First-principles data

Task: estimate the r2SCAN meta-GGA result for Fe2NbLiSiP [P4/nmm, no. 129].
Answer: shear modulus 67 GPa and Young's modulus 167 GPa

Q: What does r2SCAN meta-GGA give for In2ZnSiN4 [Pna21, no. 33]?
A: The volume is 12.7 Å³/atom.

Task: estimate the r2SCAN meta-GGA result for Sc2B3N5 [P21, no. 4].
Answer: formation energy -1.56 eV/atom

Q: What does r2SCAN meta-GGA give for OsSb2O6 [P-1, no. 2]?
A: The largest atomic moment is 1.00 μB and the magnetisation is 0.00 T.

Task: estimate the r2SCAN+rVV10 result for Ta2CuSe5 [Cmcm, no. 63] (spin-restricted).
Answer: computed band gap 0.00 eV

Q: What does r2SCAN+rVV10 give for ScAuO [P-1, no. 2]?
A: The volume is 14.6 Å³/atom.

Task: estimate the r2SCAN+U result for Ni2WO5 [P-1].
Answer: largest atomic moment 1.70 μB, magnetisation 0.26 T and lead of parallel spins over the best other order -28 meV per magnetic atom

Task: estimate the r2SCAN+U+rVV10 result for NbMnP2O6 [P1, no. 1].
Answer: density 4.12 g/cm³, energy above competing phases 127 meV/atom and states at Fermi level 0.06 per eV per atom

Task: estimate the r2SCAN+rVV10 result for SbAs [Pbam].
Answer: bulk modulus 27 GPa

Q: What does HSE06 hybrid DFT give for Y2Cu2O5 [I41/amd]?
A: The formation energy is -2.12 eV/atom.
As measured, Y2Cu2O5 (Pna21) has a formation enthalpy of -2210 kJ/mol (powder, 298.15 K).

Q: What does r2SCAN meta-GGA give for CuYTe2 [P3m1, no. 156]?
A: The volume is 28.2 Å³/atom.

Task: estimate the r2SCAN+U result for Fe23Zn6O40 [Cm, no. 8].
Answer: density 5.10 g/cm³ and energy above competing phases 33 meV/atom

Task: estimate the r2SCAN meta-GGA result for BaSb2O6 [P-31m, no. 162].
Answer: shear modulus 44 GPa and Young's modulus 114 GPa

Task: estimate the optB86b-vdW result for BiKS [P-3m1, no. 164].
Answer: formation energy -0.66 eV/atom

Q: What does r2SCAN+rVV10 give for AlNa4NH4 [P4/mmm, no. 123]?
A: The density is 1.59 g/cm³, the energy above competing phases is 318 meV/atom and the cohesive energy is 2.50 eV/atom.

Q: What does r2SCAN+rVV10 give for Sn2InCuSiN4 [Pc, no. 7]?
A: The density is 6.13 g/cm³, the energy above competing phases is 159 meV/atom and the cohesive energy is 4.42 eV/atom.

Q: What does r2SCAN meta-GGA give for AcS2 [C2/m, no. 12]?
A: The volume is 27.5 Å³/atom.

Task: estimate the r2SCAN meta-GGA result for Zr3O [P63/mmc, no. 194].
Answer: bulk modulus 128 GPa

Task: estimate the PBEsol+DMFT at 600 K with a fixed double counting, paramagnetic result for Mn3Te4 [P-43m, no. 215] (double counting: fixed, bands: pbesol, kelvin: 600).
Answer: paramagnet's gap by DMFT 0.0 eV, paramagnet's largest lasting local moment along one axis by DMFT 4.03 μB and largest instantaneous local moment along one axis by DMFT 4.13 μB

Task: estimate the r2SCAN meta-GGA result for GaMn2Po [I4/mmm, no. 139].
Answer: magnetisation μ0M in r2SCAN 0.00 T

Task: estimate the r2SCAN+rVV10 result for Cd3O5Te [P-1, no. 2].
Answer: net magnetic moment 0.00 μB/atom

Q: What does PBEsol+DMFT at 600 K with a fixed double counting, paramagnetic give for Bi4Ni2Mg [Cmcm, no. 63]?
A: The paramagnet's gap by DMFT is 0.0 eV, the mass enhancement by DMFT is 1.11, the electronic heat capacity coefficient γ by DMFT, per formula unit is 8.2 mJ/(mol K²), the largest instantaneous local moment along one axis by DMFT is 0.94 μB and the paramagnet's largest lasting local moment along one axis by DMFT is 0.04 μB.

Q: What does PBEsol+DMFT at 600 K with a fixed double counting, paramagnetic give for Rh6Mg5Sb [Immm, no. 71]?
A: The paramagnet's gap by DMFT is 0.0 eV, the mass enhancement by DMFT is 1.14, the electronic heat capacity coefficient γ by DMFT, per formula unit is 10.6 mJ/(mol K²), the largest instantaneous local moment along one axis by DMFT is 1.04 μB and the paramagnet's largest lasting local moment along one axis by DMFT is 0.05 μB.

Q: What does r2SCAN0 give for Li3AlF6 [C2/m]?
A: The computed least direct gap is 12.18 eV, the density is 2.89 g/cm³ and the energy above competing phases is 48 meV/atom.

Task: estimate the r2SCAN meta-GGA result for SrNbVO6 [P21/c].
Answer: volume 14.3 Å³/atom

Q: What does r2SCAN meta-GGA give for Sn2Ni4Lu [I4/mcm, no. 140]?
A: The net magnetic moment is 0.00 μB/atom.

Task: estimate the r2SCAN+rVV10 result for Mg3O5Se [P-1, no. 2].
Answer: formation energy -2.30 eV/atom

Q: What does r2SCAN+rVV10 give for CdLaAsO [P4/nmm, no. 129]?
A: The bulk modulus is 73 GPa.

Task: estimate the r2SCAN meta-GGA result for RuNaSiO5 [C2/c, no. 15].
Answer: net magnetic moment 0.00 μB/atom

Task: estimate the r2SCAN meta-GGA result for Y7B [R-3m, no. 166].
Answer: formation energy -0.08 eV/atom

Task: estimate the r2SCAN+U result for 2H-CuYO2 [P63/mmc, no. 194].
Answer: density 4.99 g/cm³

Task: estimate the r2SCAN0 result for YNdCa2Li2F12 [P3, no. 143] (remark: 4f moments left out).
Answer: net magnetic moment 0.00 μB/atom